DFT results

Measurements on CdGeP2 (I-42d) find a volume of 22.15 Å³/atom (diffraction). Within r2SCAN+D4, CdGeP₂ [Pna2₁, No. 33] is found to have an average volume per atom of 22 Å^3/atom.
Within the RPA on the volume (on PBEsol's orbitals), Cs₂PtTe₂ [Immm, No. 71] is found to have a volume in the random-phase approximation of 37.60 Å^3/atom.
Within r2SCAN meta-GGA, Ta₃Ni₂C₃ [I4/mmm, No. 139] is found to have a ρ_calc of 12.90 g cm⁻³, a decomposition energy ΔE_d (compound minus competing phases) of 51 meV atom⁻¹, an atomization energy per atom of 7.47 eV/atom and an electronic density of states at the Fermi level N(E_F) of 0.68 per eV per atom.
Ti₄MoAl₅ [P4/mmm, No. 123] was studied in r2SCAN meta-GGA, where its magnetic moment equals 0.0 μB/atom.
Experiment gives V2O3 (R-3c) a volume of 9.91 Å³/atom (diffraction). Within r2SCAN+U, V₂O₃ [C2/m, No. 12] is found to have an average volume per atom of 14 Å^3/atom.
ReNF3 [I-4] was studied in r2SCAN+rVV10, where its theoretical E_gap equals 1.1 eV.
Measurements on CaBr2 (Pnnm) find a volume of 32.74 Å³/atom (diffraction). CaBr₂ [C2/c, No. 15] was studied in r2SCAN+rVV10, where its average volume per atom equals 33 Å^3/atom.
Ca₂Mn₂SbAs₃ [Pmn2₁, No. 31] was studied in r2SCAN+rVV10, where its heat of formation equals -0.9 eV/atom.